Calculated properties

## Ag3NbO4 (I-42m, No. 121)
DFT-PBEsol results
calculated Eg^dir: 0.274 eV

## CaGe4O9 (C2, No. 5), +1% biaxial strain in the (010) plane, other dimensions held
GW (G0W0 from r2SCAN) results
calculated Eg^dir: 5.630 eV

## stibnite (Sb2S3), +0.75% shear strain between [001] and [010]
CAM-B3LYP results
calculated Eg^dir: 4.517 eV
experiment: unstrained Sb2S3 (Pnma): smallest direct gap = 1.72 eV (single crystal, optical absorption)

## SnSe2 (R-3m, No. 166), +3% uniaxial strain along [11-20]
DFT (LDA) results
remark: doubtful: the gap is so narrow that the bands may be crossed or inverted
calculated Eg^dir: 0.390 eV
experiment: unstrained SnSe2 (P-3m1): smallest direct gap = 1.62 eV (optical measurement)

## CI4 (C2/c, No. 15), at 8 GPa
DFT-PBEsol results
calculated Eg^dir: 0.875 eV

## chalcopyrite AgAlTe2
MN12-SX results
calculated Eg^dir: 2.136 eV
experiment: band gap = 2.35 eV

## Mg2Cd5Te7 (R3m), +1.5% biaxial strain in the (0001) plane
DFT-HSE06 results
calculated Eg^dir: 1.730 eV
elastic strain energy: 3.105 meV per atom
average of the two in-plane principal stresses (tension taken as positive): 1.047 GPa

## Cs2O (R-3m, No. 166), on the lattice of Rb2O
DFT-HSE06 results
calculated Eg^dir: 3.109 eV

## Pb4Ga4GeS12 (P-421c, No. 114), +3.6% biaxial strain in the (001) plane
DD-PBE0 results
calculated Eg^dir: 3.438 eV
experiment: unstrained Pb4Ga4GeS12 (P-421c): band gap = 2.28 eV (optical absorption edge)

## MgCdZn2Se2S2 (Cm)
DFT-HSE06 results
calculated Eg^dir: 2.461 eV
reciprocal of the direction-averaged inverse hole effective mass: 0.583 mₑ
arithmetic mean of the Voigt and Reuss shear moduli: 22.71 GPa
modulus of elasticity (Hill average): 60.42 GPa
Poisson's ratio (Voigt–Reuss–Hill average): 0.330
polycrystalline longitudinal elastic wave velocity vl: 4.564 km/s

## LaNaSeSO8 (P3m1)
evGW@r2SCAN results
calculated Eg^dir: 8.710 eV

## C20H19NO4 (P-1, No. 2), -3.6% biaxial strain in the (010) plane, other dimensions held
HSE06+D3(BJ) results
calculated Eg^dir: 2.674 eV

## FeSbTe (P21/c, No. 14)
AM05 results
calculated Eg^dir: 0.464 eV

## C5P4 (R3c, No. 161)
r2SCAN+D3(BJ) results
calculated Eg^dir: 2.841 eV

## C26H18N4Ni (Cmc21, No. 36), at 1 GPa
DFT-HSE06 results
calculated Eg^dir: 2.171 eV

## Hf3ZrS4Se4 (P-3m1, No. 164)
r2SCAN+D3(BJ) results
calculated Eg^dir: 1.330 eV

## Ba3Al2O6 (I4/mmm, No. 139)
TASK results
calculated Eg^dir: 2.963 eV

## HfZr2TiO8 (C222, No. 21), -3% biaxial strain in the (010) plane
GW (G0W0 from r2SCAN) results
calculated Eg^dir: 5.436 eV

## Zn3In2Se6 (R3, No. 146), +0.75% uniaxial strain along [11-20]
HSE12 results
calculated Eg^dir: 2.208 eV

## C16H10HgN4O2 (P-1, No. 2), at 4 GPa
r2SCAN+D3(BJ) results
calculated Eg^dir: 1.634 eV

## Zn2HgTe3 (P1, No. 1), +2.4% uniaxial strain along [001], other dimensions held
DFT-HSE06 results
calculated Eg^dir: 0.712 eV
elastic strain energy: 3.953 meV per atom
uniaxial stress (+ tensile, − compressive): 1.855 GPa

## SnMnO4 (P21/c, No. 14)
optB88-vdW results
calculated Eg^dir: 0.956 eV

## AgAuCdSiS4 (I-4, No. 82)
DFT-HSE06 results
calculated Eg^dir: 1.759 eV
reciprocal of the direction-averaged inverse hole effective mass: 0.858 mₑ

## alpha′-Ga2S3 (Cc, No. 9), +3.38% shear strain between [001] and [010]
DFT (LDA) results
calculated Eg^dir: 1.720 eV
experiment: unstrained Ga2S3 (α, monoclinic, Cc): optical gap = 3.44 eV

## YAuSnS3 (Cmcm), +0.75% biaxial strain in the (001) plane
DFT-HSE06 results
calculated Eg^dir: 1.541 eV

## TiSeS4 (P2/m, No. 10), -3.6% biaxial strain in the (100) plane
HSE06+D3 results
calculated Eg^dir: 1.179 eV
median of the energy distribution of optical transitions: 3.588 eV
elastic strain energy: 32.68 meV per atom
average of the two in-plane principal stresses (tension taken as positive): -7.239 GPa

## MgHg2Be2Te5 (R3m, No. 160), at 2 GPa
DFT-HSE06 results
calculated Eg^dir: 1.459 eV

## C6H4FNO (P21, No. 4)
HSE06+D3(BJ) results
calculated Eg^dir: 1.921 eV

## C6H10N22O4 (P-1), at 3 GPa
HSE06+D3(BJ) results
calculated Eg^dir: 3.822 eV

## HfPtO4 (Cmmm, No. 65)
DD-RSH-CAM results
calculated Eg^dir: 2.942 eV

## Rb2TlCl5 (I4mm, No. 107)
DFT (LDA) results
calculated Eg^dir: 2.328 eV

## C13H12Cl2N2OZn (P-1), at 2 GPa
HSE06+D3 results
calculated Eg^dir: 3.023 eV